Simulation summary

According to HSEsol, trigonal Ca2Al2S2Se3 (No. 164) has a computed smallest direct gap of 2.033 eV.
At the r2SCAN0+SOC level, Ba2PdH4 (I4/mmm) shows a computed smallest direct gap of 3.228 eV.
At the evGW0@r2SCAN level, Li5TlO4 (P2/m) shows a computed smallest direct gap of 4.246 eV.
At the hybrid DFT (HSE06) level, tetragonal Rb2SeCl4IBr (No. 107) (-1.2% biaxial strain in the (110) plane) shows a computed smallest direct gap of 2.779 eV.
At the DD-r2SCANH level, GeI2 (P3m1) shows a computed smallest direct gap of 2.902 eV. Experimentally, GeI2 (P-3m1) has a band gap of 2.59 eV (optical measurement).
At the hybrid DFT (HSE06) level, monteponite (CdO) (-2.25% biaxial strain in the (110) plane) shows a computed smallest direct gap of 2.248 eV, an energy relative to the unstrained cell of 9.173 meV/atom and a mean in-plane stress, positive in tension of -5.056 GPa. When unstrained CdO (Fm-3m) is measured, the smallest direct gap is 2.2 eV.
According to hybrid DFT (HSE06), hexagonal CdHOBr (No. 186) (+4.5% biaxial strain in the (0001) plane) has a computed smallest direct gap of 2.931 eV.
According to hybrid DFT (HSE06), Ga4SbAs3 (P-43m) has a computed smallest direct gap of 0.785 eV. Experiment gives GaAs0.75Sb0.25 (alloy, F-43m) a band gap of 1.08 eV (film, 300 K, photoemission).
At the M06-2X level, monoclinic PtPdSe4 (No. 14) (+4.5% biaxial strain in the (001) plane, other dimensions held) shows a computed smallest direct gap of 3.800 eV.
At the DD-r2SCANH level, zircon LuVO4 (+1.2% uniaxial strain along [001]) shows a computed smallest direct gap of 5.404 eV. When unstrained LuVO4 (I41/amd) is measured, the band gap is 3.8 eV (single crystal).
At the HSE06+D3(BJ) level, monoclinic TeS2 (No. 5) (+3.6% biaxial strain in the (100) plane) shows a computed smallest direct gap of 1.767 eV.
At the DFT-LDA level, hexagonal delafossite ScCuO2 shows a computed smallest direct gap of 2.306 eV. As measured, ScCuO2 (3-layer polytype, R-3m) has an optical gap of 3.88 eV (powder, UV-vis absorption spectra).
At the PBE0 level, In3GaPAs3 (P3m1) shows a computed smallest direct gap of 1.106 eV.
At the DD-RSH-CAM level, hexagonal NaBeP (No. 194) shows a computed smallest direct gap of 2.671 eV.
At the DFT-LDA level, rhombohedral Sn2O3 (No. 148) (+2.4% biaxial strain in the (0001) plane, other dimensions held) shows a computed smallest direct gap of 2.482 eV.
At the hybrid DFT (HSE06) level, BaLu2O4 (Fd-3m) shows a computed smallest direct gap of 4.931 eV.